Calculated properties

## Cd$_{2}$SeTe (P$\bar{4}$m2)
PBE+D3(BJ) results
harmonic mean of the directional hole effective masses: 0.128 m0

## WSe$_{2}$, two-dimensional crystal, 2L, θ = 180°, Se atop Se
rev-vdW-DF2 results
electron affinity: 3.84 eV

## FeCoPt2B4 (Pm)
DFT-PBE results
N(E) within ~0.4 eV of E$_{F}$: 0.301 states/eV per atom

## β-cristobalite SiO$_{2}$ (Fd$\bar{3}$m)
GLLB-SC results
electron effective mass: 0.63 m0
measured: SiO2 (amorphous): electron mass = 0.5 m_e (film, tunnelling effective mass, thermally grown thin oxide, Fowler-Nordheim tunnelling)

## Cd4TeSSe2 (P3m1), 2 + 2 superlattice
DFT-PBEsol results
formation energy per atom: -0.51 eV/atom

## PtRuNi$_{2}$Ge$_{4}$ (Pm)
PET-OMat-S (machine-learned potential) results
volume: 15.0 A^3/atom

## Cd$_{2}$Sn$_{2}$SSe$_{2}$Te (Pmm2), m/n superlattice, m = 4, n = 4
DFT (LDA) results
volume: 24.3 A^3/atom

## ScInGaAlO$_{6}$ (R3), m/n superlattice, m = 2, n = 2
WC results
electron effective mass: 0.34 m0

## MnCrRhCo (P4/nmm), m/n superlattice, m = 1, n = 1
PET-OMat-S (machine-learned potential) results
bulk modulus: 189 GPa

## Mo2TeSSe2 (R3m), 1 + 1 superlattice
PBE+D3(BJ) results
harmonic mean of the directional hole effective masses: 0.894 m0
G$_{VRH}$: 39.98 GPa
Young's modulus E in the Hill approximation: 96.79 GPa
second-order elastic constant C$_{11}$: 184.0 GPa
second-order elastic constant C$_{12}$: 41.53 GPa
second-order elastic constant C$_{13}$: 17.83 GPa

## TiMoN$_{2}$ (P$\bar{6}$m2)
DFT-PBE results
calculated band-gap energy: 0.00 eV

## TaNbTiCN$_{2}$ (Pm), m/n superlattice, m = 1, n = 1
PET-OMAD-S (machine-learned potential) results
bulk modulus: 254 GPa

## BaSrCa$_{2}$N$_{2}$Cl$_{2}$ (R3m), m/n superlattice, m = 2, n = 2
DFT-PBE results
electron effective mass: 1.08 m0

## Th$_{2}$SiGeTe$_{2}$ (P4/mmm), m/n superlattice, m = 1, n = 1
rev-vdW-DF2 results
remark: doubtful: it includes the strain energy of another functional's geometry
formation energy per atom: -0.99 eV/atom

## NiPtPd$_{2}$Si$_{4}$ (Pm), m/n superlattice, m = 1, n = 1
DFT-PBEsol results
N(E) within ~0.4 eV of E$_{F}$: 0.283 states/eV per atom

## NbSe$_{2}$, two-dimensional crystal, 180°-twisted bilayer with Se in the hollow position
DFT-PBE results
calculated band-gap energy: 0.00 eV

## CdInAlS$_{4}$, two-dimensional crystal, 2L, θ = 180°, S atop S
PBE+D3(BJ) results
remark: doubtful
electron affinity: 4.16 eV

## Pt3SnPbTeS (R3m), 1 + 1 superlattice
MACE-MPA-0 (machine-learned potential) results
formation energy per atom: -0.28 eV/atom

## WMoSe$_{2}$S$_{2}$ (P$\bar{6}$m2), m/n superlattice, m = 4, n = 4
GFN1-xTB (tight binding) results
second-order elastic constant C$_{33}$: 82.04 GPa
second-order elastic constant C$_{44}$: 10.85 GPa
ν (Hill average): 0.259

## CuPt-ordered Ga2AsSb (R3m)
DFT (LDA) results
volume: 24.9 A^3/atom

## rutile VO$_{2}$ (P4$_{2}$/mnm)
MACE-MPA-0 (machine-learned potential) results
remark: doubtful: it relaxed to a cell whose proportions differ from the given one's by over 8%
volume: 10.3 A^3/atom
measured: volume = 9.77 Å³/atom (diffraction)

## GaS, two-dimensional crystal, 2L, θ = 180°, S atop Ga
vdW-DF-cx results
calculated band-gap energy: 2.07 eV

## tetragonal perovskite PbTiO$_{3}$
GW (G0W0@PBE) results
calculated band-gap energy: 3.77 eV

## WSSe, two-dimensional crystal, bilayer, parallel stacking, S over W
DFT (LDA) results
remark: doubtful
electron affinity: 3.59 eV